Crystal, Symmetry, Case, Method, Remark, Result, experimental value
TiSiO4, C2, -, SevenNet-l3i5 (machine-learned potential), -, minimum optical phonon frequency ω_min at the Γ point (imaginary modes negative) -27.37 1/cm, -
molybdenum oxide (MoO3), -, "atomically thin sheet, isotropic in-plane strain of +2.4%", PBEsol, -, strain energy 8.442 meV/atom; average in-plane stress (tensile positive) 3.407 N/m, -
titanium oxide (TiO2), P3221, biaxially strained by -2.4% in the (11-20) plane, PET-OMAD-S (machine-learned potential), -, average volume per atom 19 Å3/atom, unstrained TiO2 (P42/mnm): volume = 10.38 Å³/atom (diffraction)
hafnium niobium titanium silicide (HfNbTi2Si4), Pmm2, at 12 GPa, PBE, -, average volume per atom 15 Å3/atom, -
rock-salt ErS, -, -, PBE, not the ground state, magnetic moment 1.1 Bohr magnetons per atom, -
MoWAl intermetallic, I4mm, -, PBEsol, -, electronic density of states near the Fermi level (within about 0.2 eV) 0.765 states/eV per atom; average Fermi velocity 3.534 10⁵ m/s, -
ilmenite NiTiO3, R-3, +2.4% axial strain in the [1-100] direction, PET-OMat-S (machine-learned potential), -, average volume per atom 10 Å3/atom, unstrained NiTiO3 (R-3): volume = 10.08 Å³/atom (diffraction)
lithium calcium gallium arsenide (LiCa4GaAs4), Cm, -, PET-OMat-S (machine-learned potential), -, ΔHf -1.0 eV atom⁻¹, -
Sb2Se3, -, atomically thin sheet, PBE, -, ionization potential (IP) 5.2 eV, -
manganese nickel arsenide (Mn3NiAs), P4/mmm, -, PBE, not the ground state, average volume per atom 18 Å3/atom, -
In2SSeTe, R3m, at the lattice parameters of Sb2SSeTe, PBE+D3(BJ), doubtful: the result may have an error that comes from the set-up or the analysis, avg. 1NN shell distance (In site) 2.803 Å, -
ordered MgCl0.5Br1.5, -, atomically thin sheet, PBEsol, -, ionization potential (IP) 7.3 eV, -
SrMgMn2O5, Pmmm, -, PBEsol, not the ground state, ΔHf -2.0 eV atom⁻¹, -
ZrO2, Pca21, -1% biaxial strain in the (001) plane, PBEsol, -, strain energy 3.455 meV/atom; mean in-plane normal stress in the tension-positive convention -4.634 GPa, -
NbWCo6, P-6m2, "+2.4% biaxial strain in the (0001) plane, other dimensions held", AM05, -, electronic density of states near the Fermi level (within about 0.2 eV) 0.984 states/eV per atom, -
potassium scandium titanium oxide (KScTi2O6), Pmm2, at 10 GPa, SevenNet-l3i5 (machine-learned potential), -, average volume per atom 12 Å3/atom, -
zinc-blende SiGe, F-43m, -, Tersoff (force field), -, shear modulus (VRH average) 56.96 GPa; isotropic Young's modulus in the Voigt–Reuss–Hill (VRH) scheme 140.1 GPa; relative total energy (R3 phase taken as zero) -301.4 meV/atom; Poisson's ratio from the Hill-averaged bulk and shear moduli 0.230; Vickers hardness HV from an empirical formula 8.601 GPa; polycrystalline longitudinal sound velocity 6.424 km s⁻¹, -
SbSeBr, Pnma, -, PBE+D3(BJ), -, crystallographic density Dx 5.514 g/cc; average distance from each atom to its closest neighbor 2.763 Å; a-axis length 8.271 Å; lattice parameter b 3.997 Å; c-axis length 10.23 Å; avg. NN distance at the Se site (3 neighbors) 2.739 Å, "density = 5.57 g/cm³ (298 K, X-ray); SbSeBr (Pnma): a = 8.321, b = 4.017, c = 10.23 Å (film, X-ray diffraction, on the paper's own axes)"
zinc lanthanum oxide (ZnLa2O4), I4/mmm, "[110], [001] shear strain component = +1.12%", PBEsol, doubtful, mh* (harmonic average over directions) 0.673 m0, -
strontium lead tin selenide (SrPbSn2Se6), P4/mmm, at the lattice parameters of BaPbSn2Se6, r2SCAN, -, electronic density of states near the Fermi level (within about 0.2 eV) 0.399 states/eV per atom, -
niobium molybdenum sulfide (NbMoS4), P-6m2, -0.75% axial strain in the [11-20] direction, PBE+D3(BJ), -, a-axis length 3.223 Å; c-axis length 11.96 Å; crystallographic density Dx 4.919 g/cc; average distance from each atom to its closest neighbor 2.427 Å; shortest Nb–X distance (X in the first shell) 2.445 Å; longest Nb bond length in the first coordination shell 2.450 Å, -
ordered Ga0.5Al0.5Sb, P3m1, biaxially strained by -1% in the (11-20) plane, PBEsol, -, a-axis length 4.304 Å; c-axis length 7.060 Å; crystallographic density Dx 4.947 g/cc; average distance from each atom to its closest neighbor 2.639 Å; shortest Ga–X distance (X in the first shell) 2.637 Å; longest Ga bond length in the first coordination shell 2.647 Å, -
ordered Ge0.25Si0.75, R3m, biaxially strained by -1.5% in the (0001) plane, SevenNet-l3i5 (machine-learned potential), -, minimum optical phonon frequency ω_min at the Γ point (imaginary modes negative) 109.0 1/cm, -
tungsten sulfide (WS2), P63mc, -, r2SCAN, -, calculated bandgap energy 0.0 eV, "WS2 (2H, P63/mmc): band gap = 1.35 eV"